DFT results

Calculations on CaMn6O10 in C2 with PBE+U yield a ΔE$_f$ of -2.1 eV/atom.
With DFT-r2SCAN, we obtain for Li3TcO5 in P4/nmm a mass per unit volume of 3.31 g/cm3 and a cohesive energy (E$_{coh}$) of 4.68 eV/atom.
Calculations on monoclinic V$_2$NaSe$_4$ in #11 with DFT-r2SCAN (remark: the magnetic order is undecided) yield a largest atom-resolved magnetic moment of 1.60 μ_B, a magnetization of 0.22 T, an absolute spin polarisation at the Fermi level of 60 % and a min(E$_{non}$-FM) − E$_{FM}$ of 1 meV per magnetic atom.
With DFT-r2SCAN, we obtain for CuU3N6 in P21/m (remark: the crystal is unstable) a negative of the reaction energy with ice of 1.56 eV per molecule.
With DFT-r2SCAN, we obtain for rubidium sodium cobalt oxide (RbNa2CoO2) in I4/mmm a mass per unit volume of 3.63 g/cm3, a signed distance to the hull of all other phases (positive above) of 2 meV/atom and a cohesive energy (E$_{coh}$) of 3.45 eV/atom.
Measurements on ZnF2 (P42/mnm) find a volume of 11.56 Å³/atom (293 K, diffraction). With rev-vdW-DF2, we obtain for tetragonal zinc(II) fluoride in #137 an average volume per atom of 12 Å³/atom.
Calculations on HfZr3Ni2 in Fmm2 with DFT-r2SCAN yield a ΔE$_f$ of -0.3 eV/atom.
Calculations on tetragonal MoVSi$_4$ in #123 with DFT-r2SCAN yield an average volume per atom of 13 Å³/atom.
Calculations on CsCrSe2 in R-3m with r2SCAN+rVV10 yield a bulk modulus B of 50 GPa.
Calculations on B-vanadia with PBE+U yield a net magnetization of 0.0 μ_B/atom.
With PBEsol+U+V, we obtain for monoclinic CoMg$_5$O$_6$ in #12 (element: Co) a mean U_LR of 6.80 eV, a metal–ligand Hubbard ⟨V⟩ (LR) of 0.73 eV and a d-orbital contribution to the valence band maximum from PBEsol+U+V of 15 %.
Calculations on monoclinic FeK$_3$O$_3$ in #12 with DFT-r2SCAN yield a mass per unit volume of 2.96 g/cm3, a signed distance to the hull of all other phases (positive above) of 11 meV/atom and a cohesive energy (E$_{coh}$) of 3.87 eV/atom.
As measured, LiMgP (F-43m) has a band gap of 2.43 eV (optical). Calculations on LiMgP in P63mc with DFT-r2SCAN yield a computed bandgap energy of 2.2 eV.
Calculations on Pr2CoRuO6 in P21/c (double counting: fixed, kelvin: 600) with PBEsol+DMFT at 600 K with a fixed double counting (remark: 4f levels left out) yield a magnetic-ion contribution to the states at the poorer edge of the DMFT gap (0 if there is no gap or a wide band sets it) of 56 %.
Calculations on cubic Cs$_2$Ge$_2$O$_5$ in #199 with r2SCAN+U yield a mass per unit volume of 4.40 g/cm3.
Calculations on rhombohedral CoSrGe$_2$O$_6$ in #146 (u: 8.0, double counting: following, kelvin: 600) with PBEsol+DMFT at 600 K with U = 8 eV, paramagnetic yield a paramagnetic DMFT band gap of 3.8 eV, a maximum persistent local magnetic moment along one axis in the paramagnetic state (DMFT) of 2.9 μ_B and a largest DMFT instantaneous local moment m$_{inst}$ along the spin quantisation axis of 2.89 μ_B.
With r2SCANh, we obtain for tetragonal MoLi$_4$O$_5$ in #79 a net magnetization of 0.0 μ_B/atom.
Calculations on double perovskite OsCrSr$_2$O$_6$ in #148 with DFT-r2SCAN yield a net moment per magnetic atom from an unconstrained noncollinear calculation of 0.00 μ_B.
When NaFeO2 (phase not stated) is measured, the density is 4.05 g/cm³. Calculations on NaFeO2 in Ima2 with BEEF-vdW yield a mass per unit volume of 3.07 g/cm3.
Calculations on rhombohedral NiCu$_3$CsF$_{12}$ in #166 with DFT-r2SCAN (remark: the magnetic order is undecided) yield a net magnetization of 0.0 μ_B/atom.
In experiments on Fe2Sr2O5 (Ima2), the formation enthalpy is -509.6 kcal/mol (298 K). With DFT-PBE, we obtain for orthorhombic Fe$_2$Sr$_2$O$_5$ in #46 a ΔE$_f$ of -2.0 eV/atom.
Calculations on tetragonal Ag$_5$RbSe$_3$ in #125 with DFT-r2SCAN yield a mass per unit volume of 6.93 g/cm3, a signed distance to the hull of all other phases (positive above) of 3 meV/atom, a cohesive energy (E$_{coh}$) of 2.91 eV/atom and a DOS at the Fermi level of 0.05 per eV per atom.
With PBEsol's harmonic phonons, and in part a learned potential's expansion of a structure that it relaxed and DFT didn't, we obtain for zinc blende cadmium(II) telluride a zero-point renormalization of the band gap of -32 meV, a total band-gap renormalisation at 300 K including zero-point motion of -83 meV and an E$_g$ temp. coefficient (near 300 K) of -0.225 meV/K.
With DFT-r2SCAN, we obtain for Hf4Cu2Al in Cmmm an average volume per atom of 18 Å³/atom.